First-principles data

Crystal; Space group; System; Functional; Remark; Result; experimental value
rhombohedral Cd₃HgSb₄As₄; R3m, #160; (0001) in-plane biaxial strain of +1.5%; DFT-r2SCAN; -; "DOS near EF (about ±0.4 eV) 0.373 states/eV per atom; avg. in-plane stress (+ = tension) 1.076 GPa"; -
orthorhombic MgBeZnTe₃; Imm2, #44; -; DFT-r2SCAN; -; V/N 28 Å^3/atom; -
cubic PdPtSb; F4̄3m, #216; -; DFT-PBEsol; -; orientationally averaged ρλ figure of merit 8.509 10⁻¹⁶ Ω m²; -
trigonal Mo₂N; P3̄1m, #162; -; LAK; -; V/N 13 Å^3/atom; Mo2N (I41/amd): volume = 11.76 Å³/atom (diffraction)
hexagonal ZrWN₂; P6̄, #174; -; WC; doubtful: it includes the strain energy of another functional's geometry; formation energy -1.4 eV per atom; -
tetragonal BaSr₂MgO; P4/mmm, #123; -; DFT-PBEsol; -; lowest Γ-point phonon frequency excluding acoustic modes (imaginary reported as negative) -26.53 cm-1; -
tetragonal Fr₂NbOF₅; I4mm, #107; uniaxially strained by -3% along [100]; DFT-r2SCAN; -; "lowest Γ-point phonon frequency excluding acoustic modes (imaginary reported as negative) 38.78 cm-1; mean clamped-ion dielectric constant 2.243; static refractive index n(0) averaged over directions 1.498"; -
spinel MgV₂O₄; Fd3̄m, #227; (001) in-plane biaxial strain of +3%; r2SCAN+D3(BJ)-ATM; not the ground state; V/N 10 Å^3/atom; unstrained MgV2O4 (Fd-3m): volume = 10.66 Å³/atom (diffraction)
Rh2Ni3; Immm; -; r2SCAN+rVV10; -; "DOS near EF (about ±0.2 eV) 0.964 states/eV per atom; spin polarization P close to the Fermi level -62.37 %; maximum local spin moment 0.953 Bohr magnetons"; -
hexagonal Sc₃Rh₂In₃; P6̄2m, #189; -; DFT-PBEsol; -; ρ(300 K) 26 μΩ cm; -
tetragonal B₂NP; P4̄m2, #115; at p = 4 GPa; MS2; -; V/N 9 Å^3/atom; -
monoclinic InGaBAlAs₄; Pm, #6; -; DFT-HSE06; -; "computed minimum direct band gap 0.467 eV; directionally averaged hole effective mass (harmonic mean) 0.123 m₀"; -
triclinic SbAs₃N₄O₄; P1, #1; -; DFT-PBEsol; -; static εr 8; -
tetragonal Pd₈Zn; I4/mmm, #139; -; DFT-r2SCAN; -; DOS near EF (about ±0.2 eV) 1.184 states/eV per atom; -
monoclinic CdHgZnSe₃; Cm, #8; -; DFT-HSE06; -; V/N 27 Å^3/atom; -
monoclinic YScCu₄; C2/m, #12; -; PET-OMat-S (machine-learned potential); without LO-TO splitting; highest phonon wavenumber at q = 0 (without LO–TO splitting) 250 cm-1; -